First-principles data

chalcopyrite MgSiAs2, gold-for-silicon substitution (Au_Si), 6.25% Au
functional: PBEsol
remark: doubtful
total magnetization of the cell: 0.491 Bohr magnetons
maximum site-projected spin moment: 0.049 Bohr magnetons

monoclinic TaBiBa2O6, germanium-for-tantalum substitution (Ge_Ta), 1 in 4
functional: N12
remark: doubtful: it includes the strain energy of another functional's geometry
substitution energy E_sub: 5.7 eV

Mg5SSe4 (space group Immm), (010) surface, 8.1 Å film
functional: vdW-DF
theoretical Eg: 2.0 eV

V2CdBr6, neutral Br vacancy (next to 1 Cd and 2 V) in a sheet, 27-atom cell
functional: r2SCAN+rVV10
remark: not the ground state; doubtful
E_vac − E_VBM: 5.7 eV

Al3FeSi2 (space group Pbcn, no. 60), antimony-for-silicon substitution (Sb_Si), 1 in 8
functional: LDA
substitution energy E_sub: 0.9 eV

MnO2 (space group Fd-3m)
functional: HSE06
remark: not the ground state
theoretical widest gap in the density of states around EF: 3.083 eV
theoretical HOMO-LUMO gap: 3.083 eV
maximum site-projected spin moment: 2.825 Bohr magnetons
observed: MnO2 (P42/mnm): ordered moment 2.34 μB (for Mn); MnO2 (phase not stated): band gap 0.25 eV

InZnY2 (space group P4/mmm, no. 123), (1 1 0) facet, 7.6 Å film
functional: PBEsol
γ_surf: 1.1 J m⁻²

ZnPt3Ti2 (space group C2/m, no. 12), (1 0 0) facet, 12.3 Å film
functional: LDA
magnetization M: 0.0 μB per atom

VO2 (space group P-1, no. 2), (1 0 0) facet, 4.6 Å film
functional: r2SCAN
magnetization M: 0.3 μB per atom

Ba2Si (space group Pnma), (010) surface, 13.2 Å film
functional: HSEsol
E_vac − E_VBM: 2.3 eV

VTi2C (space group P63/mmc, no. 194)
functional: HSE06
remark: doubtful: it includes the strain energy of another functional's geometry
E_form: -0.4 eV atom⁻¹

Co4B6O13 (space group I-43m, no. 217), neutral copper in an interstitial position (Cu_i), 46-atom cell
functional: r2SCAN
remark: not the ground state
largest host-atom relaxation distance: 0.280 Å

orthorhombic Sb2S3, platinum-for-antimony substitution (Pt_Sb) (3-fold site), 1 in 16
functional: MACE-MPA-0 (machine-learned potential)
remark: doubtful: it includes the strain energy of another functional's geometry
substitution energy E_sub: 0.5 eV

PtSnS2Te2 (space group Imm2, no. 44), (1 1 0) facet, 10.8 Å film
functional: HSE06
E_vac − E_VBM: 5.4 eV

VMgO3 (space group Cmcm, no. 63), niobium-for-magnesium substitution (Nb_Mg), 1 in 6
functional: HSE06
theoretical HOMO-LUMO gap: 0.333 eV
total magnetization of the cell: 9 Bohr magnetons
maximum site-projected spin moment: 1.525 Bohr magnetons

InCu4Ti3 (space group P4/mmm, no. 123), neutral indium vacancy (V_In), 32-atom cell
functional: r2SCAN+D3(BJ)-ATM
density of electronic states g(E) within roughly 0.4 eV on either side of the Fermi level: 0.714 states/eV per atom
electron spin polarization in an energy window around EF: 13.97 %
total magnetization of the cell: 9.369 Bohr magnetons
maximum site-projected spin moment: 0.978 Bohr magnetons

Ta2C (space group Pnma)
functional: r2SCAN
compression modulus: 274 GPa

Mo2WTiSi8 (space group P4/mmm, no. 123)
functional: PBEsol
density of electronic states g(E) within roughly 0.4 eV on either side of the Fermi level: 0.230 states/eV per atom

Cd6STe5 (space group P3m1, no. 156), gallium-for-cadmium substitution (Ga_Cd) (site 4 of 6), 1 in 18
functional: BEEF-vdW
theoretical widest gap in the density of states around EF: 0.343 eV
theoretical HOMO-LUMO gap: 0.000 eV

ZnFrAs (space group P-6m2, no. 187), (11-20) facet, 4.2 Å film
functional: r2SCAN+SOC
CBM depth below vacuum: 1.4 eV

InPd2Sb (space group P-6m2, no. 187), bismuth-for-antimony substitution (Bi_Sb), 1 in 8
functional: r2SCAN
substitution energy E_sub: 0.4 eV

CoAgAl2 (space group I-4m2), (100) surface, 5.5 Å film
functional: r2SCAN
average nearest-neighbour interatomic distance: 2.512 Å
film thickness (nucleus to nucleus): 4.022 Å
shortest interatomic distance: 2.366 Å

Sn3Cu2Au (space group P-3m1, no. 164), neutral tin vacancy (V_Sn) (site 1 of 3), 36-atom cell
functional: r2SCAN
average outward breathing displacement of the defect's nearest neighbours: 0.037 Å
largest host-atom relaxation distance: 0.084 Å

Pd3SbO8 (space group R-3m, no. 166), neutral antimony antisite on the palladium site (Sb_Pd), 24-atom cell
functional: r2SCAN
density of electronic states g(E) within roughly 0.4 eV on either side of the Fermi level: 0.438 states/eV per atom

Au3V (space group P63/mmc, no. 194), (0001) facet, 6.9 Å film
functional: r2SCAN
remark: not the ground state
density of electronic states g(E) within roughly 0.2 eV on either side of the Fermi level: 0.693 states/eV per atom
electron spin polarization in an energy window around EF: 52.82 %
maximum site-projected spin moment: 2.676 Bohr magnetons

Ga2Ti3N (space group P4132, no. 213)
functional: r2SCAN+rVV10
remark: doubtful: it includes the strain energy of another functional's geometry
E_form: -1.1 eV atom⁻¹

CuPt2Co, film with its surfaces parallel to the (110) planes, about 8 Å thick
functional: PBEsol
theoretical Eg: 0.0 eV

SrPdF5 (space group C2/c), Au substituting for Pd, 25% Au
functional: r2SCAN
theoretical widest gap in the density of states around EF: 0.442 eV
theoretical HOMO-LUMO gap: 0.000 eV

HfZr5N5 (space group C2/m), (100) surface, 4.8 Å film
functional: r2SCAN
average nearest-neighbour interatomic distance: 2.201 Å
film thickness (nucleus to nucleus): 3.287 Å
shortest interatomic distance: 2.193 Å

SmZn2Al2 (space group I4/mmm), (100) surface, 6.2 Å film
functional: PBEsol
remark: not the ground state
magnetization M: 1.2 μB per atom

SrPtIn4 (space group Cmcm), (110) surface, 4.4 Å film
functional: WC
remark: doubtful: it includes the strain energy of another functional's geometry
γ_surf: 0.9 J m⁻²

wolframite-type MoNiO4 (space group P2/c, no. 13), antimony-for-nickel substitution (Sb_Ni), 1 in 4
functional: r2SCAN
a: 4.689 Å
unit-cell parameter b: 5.665 Å
unit cell dimension c: 4.979 Å
average bond length at the dopant site (6 nearest neighbors): 2.145 Å
relative change in volume per atom: 4.917 %